At the MACE-MPA-0 (machine-learned potential) level, Ru₃Pt in P6̄m2, no. 187 shows a heat of formation of 0.0 eV atom⁻¹. At the PBE level, TaMoN₂ in P6₃/mmc, no. 194 shows an electronic density of states near the Fermi level (within about 0.2 eV) of 0.272 states/eV per atom. According to AM05, rock-salt MgSe in Fm-3m has a CBM effective mass of 0.29 m_e. According to PET-OMAD-S (machine-learned potential), Cd2SeS in Cm has a VRH shear modulus G of 15.48 GPa, a VRH Young's modulus of 42.46 GPa, a highest zone-center phonon frequency of the computed cell of 273.2 cm⁻¹, a ΔE_mix vs. P63mc CdSe and P63mc CdS of 5.443 meV per atom, a Poisson's ratio (Hill) of 0.372 and a v_L (polycrystal) of 3.790 km s⁻¹. According to PET-OMAD-S (machine-learned potential), Mo₃Ag in Pm3̄m, no. 221 has a volume per atom of 15 Å3/atom. Experiment gives Zn (P63/mmc) a resistivity of 6 μΩ cm (hexagonal, 298 K). According to r2SCAN, hcp Zn in P63/mmc has a bulk resistivity at room temperature of 6 μΩ cm. At the PBE level, Hf₂CO in P3̄m1, no. 164 shows a calculated electronic band gap of 0.0 eV. According to PBEsol, InAlP₂ in P3m1, no. 156 (remark: without LO-TO splitting) has a maximum zone-center phonon frequency (no LO-TO splitting) of 410 cm⁻¹. When Mg2Pb (Fm-3m) is measured, the volume is 26.62 Å³/atom (diffraction). At the LAK level, Mg2Pb in Fm-3m shows a volume per atom of 28 Å3/atom. In the lab, LiIrAl2 (Fm-3m) shows a volume of 13.54 Å³/atom (diffraction). At the PET-OMAD-S (machine-learned potential) level, LiIrAl₂ in Fm3̄m, no. 225 shows a volume per atom of 13 Å3/atom. Experiment gives unstrained NaMgAs (P4/nmm) a volume of 23.26 Å³/atom (diffraction). According to LDA, NaMgAs in P4/nmm (-1% biaxial strain in the (001) plane) has a volume per atom of 21 Å3/atom. In experiments on unstrained BAs (F-43m), the volume is 13.63 Å³/atom (diffraction). According to PBEsol, cubic boron monoarsenide in F4̄3m, no. 216 (-1.5% biaxial strain in the (001) plane) has a volume per atom of 13 Å3/atom. According to MACE-MPA-0 (machine-learned potential), Ge₃Si in P4̄m2, no. 115 has a heat of formation of 0.0 eV atom⁻¹. As measured, InAs (F-43m) has a bulk modulus of 60 GPa (zincblende). At the PET-OMAD-S (machine-learned potential) level, InAs (indium(III) arsenide) shows a bulk modulus K of 54 GPa. At the PBEsol level, tetragonal diplatinum silicide (+1.5% uniaxial strain along [100]) shows an electron-phonon interaction constant lambda of 0.273 and an electron MFP at room temperature of 35.19 nm. At the PBEsol level, HGaO2 in Pnnm (on the lattice of HAlO2) shows a ⟨d_NN⟩ of 1.373 angstrom and a mean distance between the gallium site and the 6 closest atoms of 1.933 angstrom. At the r2SCAN level, HfWSi in P3m1, no. 156 shows a (ρλ)_avg over directions of 22.17 10⁻¹⁶ Ω m², a basal-plane ρλ of 17.79 10⁻¹⁶ Ω m², a product of resistivity and electron mean free path along the c direction of 43.75 10⁻¹⁶ Ω m², a Poisson's ratio (Hill) of 0.403, a v_L (polycrystal) of 4.118 km s⁻¹ and a S-wave velocity of the polycrystalline material of 1.661 km s⁻¹. At the r2SCAN level, HfSiC2 in P3m1 shows a density of 7.313 g/cm³, a ⟨d_NN⟩ of 1.946 angstrom, a lattice constant a of 3.365 angstrom, a lattice parameter c of 5.340 angstrom and a mean distance between the hafnium site and the 4 closest atoms of 2.116 angstrom. At the PBEsol level, ZnTe in F-43m (-0.5% biaxial strain in the (001) plane) (remark: doubtful) shows a strain along the (001) plane normal of 0.578 %. In the lab, PbSe (cubic, Fm-3m) at ambient pressure shows a bulk modulus of 54 GPa (from elastic constants). According to PBE, rock-salt PbSe in Fm-3m (at 4 GPa) has a bulk modulus K of 64 GPa. According to AM05, ferroelectric LN in R3c, no. 161 (at 4 GPa) (remark: doubtful) has a CBM effective mass of 1.03 m_e. At the RPBE level, NiCuAl in P3m1 (remark: doubtful: it includes the strain energy of another functional's geometry) shows a heat of formation of -0.1 eV atom⁻¹. At the r2SCAN level, Mo₃Cu in Pm3̄m, no. 221 shows an electronic density of states near the Fermi level (within about 0.2 eV) of 0.513 states/eV per atom and a mean carrier speed at the Fermi energy of 6.937 10⁵ m/s. According to HSE06, SnPbTe₂ in P4/mmm, no. 123 (remark: doubtful: it includes the strain energy of another functional's geometry) has a ΔE_mix vs. Fm3̄m PbTe and Fm3̄m SnTe of 8.212 meV per atom. According to PET-OMat-S (machine-learned potential), Pb₂CdTe₃ in P3̄m1, no. 164 has a volume per atom of 33 Å3/atom. At the vdW-DF-C09 level, CaSnF₆ in Fm3̄m, no. 225 shows a volume per atom of 19 Å3/atom. At the PBEsol level, In4SbP3 in P-43m shows a v_L (polycrystal) of 4.330 km s⁻¹, a S-wave velocity of the polycrystalline material of 2.329 km s⁻¹ and a Debye temperature derived from elastic moduli of 256.4 K. At the PBEsol level, Sc2GaN3 in Immm shows a volume per atom of 11 Å3/atom. At the WC level, CaZnO₂ in I4₁/amd, no. 141 shows a calculated electronic band gap of 2.5 eV. According to PET-OMat-S (machine-learned potential), Ga2AlP2Sb in I-4m2 has a lowest zone-centre optic mode frequency (negative when imaginary) of 65.80 cm⁻¹, a mean κ_lat (T = 300 K) of 16.45 W/m·K, a κ_ph(300 K) perpendicular to the c axis of 19.11 W/m·K and a κ_l,avg (300 K, no isotope scattering) of 16.71 W/m·K. Measurements on TlGaSe2 (C2/c) find a band gap of 1.93 eV. At the revTPSS level, TlGaSe₂ (thallium gallium selenide) in I4/mcm, no. 140 shows a calculated electronic band gap of 0.5 eV. According to PBEsol, GaBPSb in P3m1, no. 156 has a lowest zone-centre optic mode frequency (negative when imaginary) of 73.84 cm⁻¹.